How well do first-principles methods describe C2H6O2N4 (P21/c)?

Volume: calculated: r2SCAN+rVV10 7.8 Å³/atom; rVV10 8.301 Å³/atom; r2SCAN+D3(BJ) 8.138 Å³/atom; HSE06+D3 8.259 Å³/atom | expt.: 8.79 Å³/atom (293 K, diffraction)